Q: What does HSE06@PBE give for ordered Si₀.₅Ge₀.₅ZrO₄ [Pmm2]?
A: The calculated band gap is 3.21 eV.

Q: What does GFN1-xTB (tight binding) give for ordered Hf₀.₂₅Ti₀.₇₅O₂ [P2] ((001) biaxial strain, ε = +1.5%)?
A: The volume is 9.9 Å³ per atom.

Q: What does LDA give for WC [R3m] ((0001) biaxial strain, ε = -2.4%)?
A: The density of states within about 0.2 eV of the Fermi level is 0.372 states/eV per atom, the mean Fermi velocity is 4.691 10⁵ m/s, the energy relative to the unstrained cell is 27.09 meV/atom and the mean in-plane stress, positive in tension is -19.26 GPa.

Q: What does LDA give for ordered W₀.₅Mo₀.₅O₃ [P4mm] (under an applied pressure of 6 GPa) (remark: doubtful: the gap is so narrow that the bands may be crossed or inverted)?
A: The calculated band gap is 0.13 eV.

Q: What does LDA give for an isolated sheet of ZrTiSeS₃O₂ (remark: doubtful)?
A: The electron affinity is 4.79 eV.

Q: What does PBE give for ordered Sn₀.₅Si₀.₁₂₅Ge₀.₃₇₅N [P1] (using the Zn₄SiGe₃N₈ cell parameters)?
A: The mean distance to the nearest neighbour is 1.910 Å and the mean distance from the Sn site to its 4 nearest neighbours is 2.218 Å.

Q: What does LDA give for B2 MgPd (remark: doubtful)?
A: The mean Fermi velocity is 6.083 10⁵ m/s.

Q: What does PBE0 give for tetragonal BaTiO₃ [P4mm] ((100) biaxial strain, ε = +1%)?
A: The calculated smallest direct gap is 4.556 eV.
Experiment gives unstrained BaTiO3 (tetragonal, P4mm) a smallest direct gap of 3.13 eV (single crystal, 298 K, from k^2 extrapolation, optical absorption edge).

Task: estimate the PBE+D3(BJ) result for In3GaSe2S2 [R3m] (-1.5% biaxial strain in the (0001) plane).
Answer: volume 25.9 Å³ per atom

Q: What does LDA give for NiAl₅ [C2/m]?
A: The density of states within about 0.2 eV of the Fermi level is 0.385 states/eV per atom.

Task: estimate the PET-OMat-S (machine-learned potential) result for WNbSi₂ [Immm].
Answer: bulk modulus 184 GPa

Task: estimate the PBE result for Ta2NbCN2 [Amm2].
Answer: volume 11.8 Å³ per atom

Task: estimate the r²SCAN result for Cd₃Al₂SiO₈ [Cm].
Answer: mean electron mass 0.34 electron masses

Task: estimate the PBEsol result for YGa₂AlP₄ [Pm].
Answer: mean distance from the P site to its first shell of neighbours 2.443 Å

Task: estimate the PBE result for Cu3Au-type Pt₃Cd.
Answer: calculated band gap 0.00 eV

Q: What does LDA give for ZrTe2 [Pa-3]?
A: The energy of formation is -0.63 eV per atom.
Experimentally, ZrTe2 (P-3m1) has a formation enthalpy of -294.1 kJ/mol (powder, 298.15 K, fluorine combustion calorimetry).

Task: estimate the PBEsol+D3(BJ) result for ordered InGa₀.₅Al₀.₅Se₃ [P6̄m2] (remark: doubtful: it includes the strain energy of another functional's geometry).
Answer: energy of formation -0.43 eV per atom

Task: estimate the mBJ result for ordered BeZn₀.₅Cd₁.₅Te₃ [P1].
Answer: calculated smallest direct gap 2.389 eV

Q: What does LDA give for ordered In₀.₅Sc₀.₅N [P3m1]?
A: The lowest optical phonon at the zone centre (negative if imaginary) is 124.4 cm⁻¹.

Q: What does vdW-DF-cx give for VO₂(B)?
A: The density of states within about 0.4 eV of the Fermi level is 0.420 states/eV per atom, the spin polarisation near the Fermi level is 88.29 % and the largest spin moment on one atom is 1.089 μB.

Q: What does r2SCAN+D3(BJ)-ATM give for ordered Al₀.₅Ga₀.₅P [P3m1]?
A: The static permittivity is 10.4.

Q: What does PBEsol give for Ga₅AlN₅P [P3m1] (+0.75% shear deformation between [11̄00] and [112̄0])?
A: The density of states within about 0.4 eV of the Fermi level is 0.051 states/eV per atom, the energy relative to the unstrained cell is 0.205 meV/atom and the shear stress is 0.687 GPa.

Q: What does HSE06 give for ordered LiGa₀.₅In₀.₅O₂ [C2/m]?
A: The calculated smallest direct gap is 4.732 eV.

Task: estimate the r²SCAN result for ordered Ga₀.₆Al₀.₄Sb [C2].
Answer: energy of formation -0.24 eV per atom